Calculated properties

[HSE06 hybrid DFT] BaCo2Ge2 [I4/mmm] (remark: without LO-TO splitting): maximum zone-center phonon frequency (no LO-TO splitting) = 313 cm⁻¹
[rSCAN] Pb4Te2BrCl3 [Cm] (remark: doubtful: it includes the strain energy of another functional's geometry): formation energy from the elements = -0.95 eV per atom
[GGA-PBEsol] Ca4Cu4SbAs3 [I4mm]: lowest zone-center optical phonon frequency (negative if imaginary) = 69.75 cm⁻¹
[GGA-PBEsol] CuSi2 [P4/mmm]: atomic volume = 13.8 Å³ per atom
[HSE06 hybrid DFT] HfCu4Pt [F-43m]: lowest zone-center optical phonon frequency (negative if imaginary) = 91.97 cm⁻¹
[PET-OMat-S (machine-learned potential)] Al3NAs2 [I-4m2], +0.75% uniaxial strain along [110]: atomic volume = 18.2 Å³ per atom
[MS1] RuO2 [P42/mnm], +3% biaxial strain in the (110) plane: theoretical VBM–CBM gap = 0.00 eV [observed: unstrained RuO2 (P42/mnm): band gap = 0 eV (a metal, no gap)]
[SCAN+rVV10] CuO [P42/mmc]: atomic volume = 10.7 Å³ per atom [observed: CuO (C2/c): volume = 10.11 Å³/atom (diffraction)]